Simulation summary

YMg2Rh4Bi in P4/mmm, tetragonal; DFT (r2SCAN); cell volume per atom: 16.8 A^3/atom
LiFe2OF5 in C2; PBE+U; magnetic moment per atom: 0.00 μB/atom
RbCoS2 in Cmcm; DFT (r2SCAN); density: 3.51 g/cc; energy above the lowest-energy combination of other phases: 64 meV/atom; E_coh: 3.63 eV atom⁻¹
NaNi2S2 in Amm2, orthorhombic; r2SCAN+rVV10; density: 4.11 g/cc; energy above the lowest-energy combination of other phases: 64 meV/atom; E_coh: 4.06 eV atom⁻¹; density of states at the Fermi level: 0.68 per eV per atom
β-copper(II) diphosphate in C2/m, monoclinic; DFT-PBE; max. atomic moment: 0.60 μB; Js: 0.00 T; magnetic energy difference ΔE = E_other − EFM (lowest-energy other order): -47 meV per magnetic atom
MnTe2 (manganese ditelluride) in R-3m, rhombohedral; hybrid DFT (HSE06); computed bandgap energy: 0.00 eV
Mn2Au2SnSb in P-4m2, tetragonal; DFT (r2SCAN); cell volume per atom: 21.7 A^3/atom
Pb2BrCl3 in Pmn21; r2SCAN+rVV10; magnetic moment per atom: 0.00 μB/atom
AgNO2 in Imm2, start: r²SCAN; GW (G0W0@r2SCAN); computed bandgap energy: 3.57 eV
AsSBr in P21/c; r2SCAN+D4; cell volume per atom: 26.7 A^3/atom
GaAlN2 in P3m1, trigonal; DFT-PBE; shear elastic modulus: 111 GPa; Young's modulus: 278 GPa
demicheleite-(Cl) (bismuth thiochloride), compare: mixture; DFT (LDA); V0 (LDA): 24.06 A^3/atom; LDA-calculated formation enthalpy ΔHf at 0 K: -0.774 eV atom⁻¹; vs lab value: volume 25.79 Å³/atom (diffraction), formation enthalpy -207.5 kJ/mol (powder, 298 K, decomposition pressure measurements)